Calculated properties

According to DFT (PBE), ZnO (uniaxially strained by +1% along [11$\bar{2}$0]) has a volume per atom of 12 A^3/atom. Measurements on unstrained ZnO (P63mc) find a volume of 11.90 Å³/atom (293 K, diffraction).

At the SevenNet-0 (machine-learned potential) level, Mg2HgSeTe2 (P3m1) shows a formation energy of -0.7 eV/atom.

According to DFT (PBEsol), Al$_3$NiRu$_2$ (Cmmm, #65) (biaxially strained by -0.75% in the (001) plane) has an elastic strain energy of 1.807 meV per atom and an average in-plane stress (tensile positive) of -2.849 GPa.

At the DFT (PBEsol) level, Be2Zn3S4Se (R3m) (remark: without LO-TO splitting) shows a maximum zone-center phonon frequency (no LO-TO splitting) of 618 cm⁻¹.

According to PW91, Co$_3$Fe (P4/mmm, #123) (biaxially strained by -1% in the (100) plane) has a magnetic moment per atom of 1.9 Bohr magnetons per atom.

At the DFT (PBEsol) level, Zr$_2$HfSiO$_8$ (Amm2, #38) shows a volume per atom of 11 A^3/atom.

At the DFT (PBEsol) level, Nb$_2$TiCN$_2$ (I4mm, #107) shows a DOS within ~0.2 eV of E$_F$ of 0.411 states/eV per atom.

At the PET-MAD-S 1.6+D3(BJ) (machine-learned potential) level, ordered In$_{0.25}$Ga$_{0.75}$S (P3m1, #156) shows a B$_0$ of 38 GPa.

According to PBE+D3(BJ), MgPbSe$_2$ (P$\bar{6}$m2, #187) has a formation energy of -0.6 eV/atom.

According to PW91, CuSe (P6$_3$/mmc, #194) (starting from the NiAs-type structure) has a DOS within ~0.2 eV of E$_F$ of 0.565 states/eV per atom and an avg. Fermi velocity v$_F$ of 6.237 10⁵ m/s.

According to DFT (PBEsol), thenardite (Na$_2$SO$_4$) (Fddd, #70) (remark: without LO-TO splitting) has a maximum zone-center phonon frequency (no LO-TO splitting) of 1101 cm⁻¹. Experiment gives it a highest zone-centre phonon of 1154 cm⁻¹ (thenardite, Raman spectroscopy).

At the DFT (PBEsol) level, ordered CdS$_{0.5}$Se$_{0.5}$ (P3m1, #156) (P3m1 ordering, 17% unlike pairs) shows a D$_{calc}$ of 5.263 g/cc, a mean nearest-neighbour distance of 2.568 Å, a lattice constant a of 4.217 Å and a lattice parameter c of 20.64 Å.

At the DFT (PBE) level, B1 InN (uniaxially strained by -0.8% along [001]) shows a D$_{calc}$ of 8.222 g/cc, a mean nearest-neighbour distance of 2.335 Å, a min. In–1NN distance of 2.335 Å, a longest In bond length in the first coordination shell of 2.360 Å and an average lateral strain of 0.256 %. Measurements on unstrained InN (P63mc) find a density of 6.81 g/cm³ (298 K).

At the DFT (PBE) level, a nanosheet of Pt$_2$TiS$_2$Se$_4$ (uniaxially strained by -1% along a shortest lattice vector) (remark: doubtful) shows an ionization potential of 5.4 eV.

According to DFT (PBE), Ge$_4$Si$_3$ (R3m, #160) (biaxially strained by -3.6% in the (0001) plane) has an elastic strain energy of 34.83 meV per atom and an average in-plane stress (tensile positive) of -7.382 GPa.

According to DFT (PBEsol), Sn$_2$Mn (I4/mcm, #140) (biaxially strained by -1.5% in the (100) plane) (remark: doubtful) has an elastic strain energy of 6.285 meV per atom.

At the DFT (PBEsol) level, CsYF4 (R-3m) shows a static ε$_r$ of 10.

At the DFT (PBE) level, InAlZnO4 (R3m) shows a directional harmonic mean hole mass ⟨1/m$_h$*⟩⁻¹ of 2.452 m_0.

At the SevenNet-0 (machine-learned potential) level, Ba2CaTi3O9 (P-3m1) shows a volume per atom of 13 A^3/atom.

At the optB88-vdW level, NaAs (P4/mmm, #123) shows a computed energy gap of 0.0 eV.

At the DFT (r2SCAN) level, NiMnRb$_3$O$_4$ (Cmcm, #63) shows a magnetic moment per atom of 0.4 Bohr magnetons per atom.

At the DFT (PBE) level, ZnSiS$_3$ (Cc, #9) (+3% [001] uniaxial strain, lateral dimensions fixed) (remark: doubtful) shows a m$_e$* of 0.72 m_0.

According to hybrid DFT (HSE06), TiSnPb$_2$O$_6$ (Fm$\bar{3}$m, #225) (6 GPa) has a computed energy gap of 4.3 eV.

According to DFT (PBE), Ni$_5$Pt$_3$CoFe$_3$ (Pmm2, #25) has a magnetic moment per atom of 1.3 Bohr magnetons per atom.

At the DFT (PBEsol) level, TiNb$_3$N$_4$ (P$\bar{6}$m2, #187) (constrained to the Nb$_3$VN$_4$ lattice) shows a DOS within ~0.2 eV of E$_F$ of 0.338 states/eV per atom.

At the DFT (r2SCAN) level, Mn$_2$VTiB$_2$ (Fmm2, #42) (applied [010]–[100] shear of +3%) shows a DOS within ~0.2 eV of E$_F$ of 0.615 states/eV per atom, a spin polarisation in the vicinity of the Fermi level of 0.33 % and a largest atomic spin magnetic moment of 1.924 μ_B.

At the rev-vdW-DF2 level, BP (P6$_3$/mmc, #194) (3 GPa) shows a stiffness matrix element C44 of 12.08 GPa and a Poisson's ratio (Voigt–Reuss–Hill average) of 0.247. When BP (F-43m) at ambient pressure is measured, the Poisson's ratio is 0.15 (polycrystal, derived from nanoindentation modulus and X-ray bulk modulus).

According to DFT (LDA), Sc$_2$InBN$_4$ (Cm, #8) has a computed energy gap of 0.9 eV.

According to DFT (PBE), TiTaCo2 (P4/mmm) has a Debye temperature from elastic constants of 364.5 K.

According to PET-OMAD-S (machine-learned potential), AuCu9Ga2 (P3m1) (+1.6% biaxial strain in the (0001) plane) has a volume per atom of 13 A^3/atom.

According to DFT (LDA), Cd$_3$SSe$_2$ (P$\bar{3}$m1, #164) has a volume per atom of 21 A^3/atom.

According to MACE-MPA-0 (machine-learned potential), AlScLa$_2$O$_6$ (P4/mmm, #123) (3 GPa) has a volume per atom of 12 A^3/atom.